Calculated properties

| Crystal | Symmetry | Case | Theory | Result | measured |
|---|---|---|---|---|---|
| HfWTc2 | No. 225 | - | DFT-r2SCAN | theoretical density 14.51 g/cm³; E_hull (compound itself excluded from the hull) -48 meV atom⁻¹; cohesion energy 7.09 eV/atom; total DOS at the Fermi energy 0.26 per eV per atom | - |
| zirconium carbosulfide MAX phase | No. 194 | - | DFT-r2SCAN | intrinsic resistivity at 300 K 16.1 μΩ·cm | resistivity = 176 μΩ cm (211 MAX phase, hexagonal, ceramic, 99.2% dense, 293.15 K, four-probe) |
| silver lanthanum molybdate (LaAgMo2O8) | No. 82 | - | B3LYP | mean atomic volume 14.7 Å³/atom | - |
| Ir3Sn7 | No. 229 | - | PBEsol, at 300 K with vibrations | vibrationally corrected PBEsol equilibrium volume at 300 K 20.86 Å³/atom | volume = 20.45 Å³/atom (diffraction) |
| scheelite lutetium orthovanadate | - | - | DFT-r2SCAN | static relative permittivity 15.9 | - |
| BaRh2P2 | I4/mmm | - | DFT-r2SCAN | mean atomic volume 19.8 Å³/atom | - |
| Li8OF3 | R-3m | wavelength: 633, thickness: 10 | DFT-PBE | colour coordinate b* 2; chroma √(a*² + b*²) 2; α_sol (flat surface) 35 %; visible light transmittance of a 10 nm thick film 97 %; width of the spectral range with hyperbolic behavior 2.39 eV | - |
| barium yttrium tantalate (Ba2YTaO6) | No. 87 | - | DFT-HSE06 | calculated minimum direct band gap 5.08 eV | Ba2YTaO6 (Fm-3m): band gap = 4.6 eV (powder, diffuse reflectance) |
| Ca2MgCuSb4 | No. 115 | - | DFT-PBEsol | theoretical density 5.48 g/cm³; total DOS at the Fermi energy 0.50 per eV per atom | - |
| strontium azide (Sr(N3)2) | No. 70 | - | DFT-r2SCAN | magnetic moment 0.00 Bohr magnetons per atom | - |
| Tb2ZnSb4 | No. 115 | - | r2SCAN+rVV10 | ΔH_f -0.81 eV/atom | - |
| PdPtSi | No. 119 | - | r2SCAN+rVV10 | magnetic moment 0.00 Bohr magnetons per atom | - |
| Rb2Ni3S4 | No. 69 | - | DFT-HSE06 | calculated E_g 2.27 eV | - |
| SnI2 | C2/m | - | r2SCAN+rVV10, averaged at 300 K | average hole effective mass 0.709 m_e | - |
| ThB6 | Pm-3m | - | DFT-r2SCAN | mean atomic volume 9.9 Å³/atom | volume = 9.94 Å³/atom (diffraction) |
| LiMgSb | P42/mmc | - | DFT-r2SCAN | magnetic moment 0.00 Bohr magnetons per atom | - |
| KAgZnS2 | No. 156 | - | DFT-r2SCAN | theoretical density 4.04 g/cm³; cohesion energy 3.01 eV/atom | - |
| PbSiO4 | No. 141 | - | DFT-r2SCAN | CBM effective mass 0.20 m_e | - |
| BaNiSn3 | No. 107 | - | DFT-r2SCAN | ρ_ph(300 K) along the best-conducting direction (r2SCAN) 18.49 μΩ·cm; r2SCAN electrical resistivity anisotropy ratio (max/min) 1.44; ρ_ph(77 K) from Ziman's formula with r2SCAN 4.00 μΩ·cm; temperature coefficient of the phonon-limited resistivity at 300 K in r2SCAN 0.35 % per K; r2SCAN Drude scattering time τ at 300 K 13.5 fs; Drude plasma frequency calculated with r2SCAN 4.19 eV | - |
| CuGaGe2P4 | No. 121 | - | DFT-r2SCAN | mean atomic volume 19.4 Å³/atom | - |
| TlLaSe3 | No. 59 | - | r2SCAN+rVV10 | ΔH_f -1.32 eV/atom | - |
| Pb2WO5 | No. 12 | - | G0W0 from r2SCAN (with r2SCAN's spin-orbit coupling added) | calculated G0W0+SOC direct band gap 4.82 eV; calculated offset of the smallest direct gap above the band gap in G0W0 with SOC 0.22 eV | - |
| Ag2ZnTiS4 | No. 82 | - | r2SCAN+rVV10 | theoretical density 4.42 g/cm³; E_hull (compound itself excluded from the hull) 43 meV atom⁻¹; cohesion energy 3.96 eV/atom | - |
| Li5VSi2O9 | P1 | - | DFT-r2SCAN | theoretical density 2.59 g/cm³; E_hull (compound itself excluded from the hull) 72 meV atom⁻¹; cohesion energy 5.42 eV/atom | - |
| AuScO2 | No. 194 | - | DFT-r2SCAN | hole effective mass in the heaviest direction 3.71 m_e; splitting between the top two valence bands at the VBM 0.23 eV; minimum energy separation to the next conduction band for states near the CBM 0.83 eV; minimum splitting between the top two valence bands near the VBM 0.00 eV; magnitude of the exchange splitting of the conduction band edge 0.00 eV; energy separation between the VBM and the opposite-spin valence band edge 0.00 eV | - |
| KVO3 | Amm2 | - | DFT-HSE06 | calculated minimum direct band gap 4.60 eV | KVO3 (Pbcm): band gap = 3.1 eV (powder, 295 K, diffuse reflectance) |
| LiGeS | No. 166 | - | DFT-HSE06 | calculated E_g 0.61 eV | - |
| orthorhombic CuS | Cmcm | - | r2SCAN+rVV10 | ΔH_f -0.28 eV/atom | CuS (hexagonal, P63/mmc): formation enthalpy = -53 kJ/mol |
| NiCuSb2 | No. 164 | - | DFT-r2SCAN | magnetic moment 0.00 Bohr magnetons per atom | - |
| LiCu2P2 | No. 139 | - | r2SCAN+rVV10, from the Fermi surface | mean free-carrier plasma frequency ω_pl 4.92 eV | - |
| ordered Rb2Mg0.5Zn0.5O2 | No. 23 | - | DFT-r2SCAN | theoretical density 4.36 g/cm³; E_hull (compound itself excluded from the hull) 33 meV atom⁻¹; cohesion energy 3.38 eV/atom | - |
| Y2Ni2In | No. 65 | - | phonons alone in r2SCAN, at 300 K | r2SCAN electron mean free path at 300 K 8.6 nm | - |